DFT results

| crystal | symmetry | case | theory | result | expt. |
|---|---|---|---|---|---|
| CuPt-ordered In2PAs | R3m | (11-20) surface, 8.5 Å film | DFT-LDA | E$_{vac}$ − E$_{CBM}$ 4.3 eV | - |
| palmierite-type Sr$_{3}$V$_{2}$O$_{8}$ | - | lutetium at the strontium position (Lu$_{\mathrm{Sr}}$) (10-fold site), 1-in-6 replacement | HSE06 hybrid DFT | calculated maximum gap around the Fermi energy 3.703 eV; calculated energy gap between occupied and unoccupied states 0.000 eV; cell spin magnetic moment 1 μ_B; highest spin moment of any atom 0.961 μ_B | undoped Sr3V2O8 (R-3m): band gap = 3.75 eV (powder, UV-vis diffuse reflectance) |
| Ba1 Ge3 Sr1 | No. 63 | - | r2SCAN+D3(BJ)-ATM | cell volume per atom 28 Å3/atom | - |
| Mo1 W1 | No. 146 | neutral oxygen interstitial (O$_{\mathrm{i}}$), 32-atom supercell, W-rich conditions | r2SCAN meta-GGA | defect formation enthalpy ΔH$_{f}$ 0.0 eV | - |